Calculated properties

- NaMg₂AlSeS₃ (Cm): mTASK (remark: doubtful) hole mass (harmonic mean over directions) 2.336 m_e
- InSH (Pm), uniaxial [001] strain of +2%: SCAN+rVV10 mean electron effective mass 0.32 electron masses
- LaMnGe (P4/nmm), uniaxial [001] strain of +1%: r2SCAN (remark: doubtful: it relaxed to a cell whose proportions differ from the given one's by over 8%) volume 23.2 Å³ per atom
- Zr₃Rh₂PdAl₃ (P-62m): PBEsol+DMFT largest lasting moment of a d shell in the paramagnet 0.041 μB, largest instantaneous moment of a d shell 1.220 μB, mass enhancement of the quasiparticles 1.022
- ReMo₃S₈ (Imm2): r2SCAN+D3(BJ) density 5.669 g/cm³, mean distance to the nearest neighbour 2.389 Å, lattice constant a 3.161 Å, lattice constant b 24.61 Å, lattice constant c 5.502 Å, mean distance from the Re site to its 6 nearest neighbours 2.385 Å
- CdBr₃ (C2): PBEsol calculated band gap 2.20 eV
- LaScWO₆ (P312): GAM mean electron effective mass 3.39 electron masses
- Bi₂O₂S (Pnnm), P = 6 GPa: HSE06 longest distance from S to its first shell of neighbours 3.762 Å, change in volume -7.340 %
- HgMg₃Se₂Te₂ (R3m): LDA mean electron effective mass 0.10 electron masses
- Zr₃S₃Se₂Te (P3m1), +1.6% biaxial (0001) strain at constant perpendicular cell length: vdW-DF-C09 calculated band gap 0.00 eV
- BaCo₂Pb₂ (I4/mmm): PET-OMat-S (machine-learned potential) volume 24.8 Å³ per atom
- Ta3Co (Cmcm): PBEsol (remark: without LO-TO splitting) highest zone-center phonon frequency 211 cm⁻¹
- InGaB₂As₄ (Cm): PET-MAD-S 1.6 (machine-learned potential) shear modulus (Hill average) 57.89 GPa, Young's modulus (Hill average) 142.3 GPa, Poisson's ratio (Hill average) 0.229, Vickers hardness (empirical estimate) 8.742 GPa, longitudinal speed of sound in a polycrystal 5.436 km/s, transverse speed of sound in a polycrystal 3.223 km/s
- alpha-O (C2/m), +2% uniaxial strain along [010], other dimensions held: r2SCAN+D3(BJ) (remark: doubtful: a reported test of magnetic order or of stability may not show what is said of it) net magnetic moment 1.00 μB per atom
- Cu₂Au₂In₃Sn (Pmm2): r2SCAN density of states within about 0.2 eV of the Fermi level 0.307 states/eV per atom
- NbPt3 (Pmmn), +0.5% biaxial strain in the (001) plane: PBEsol volume 15.4 Å³ per atom [measured: unstrained NbPt3 (P21/m): volume = 15.35 Å³/atom (diffraction)]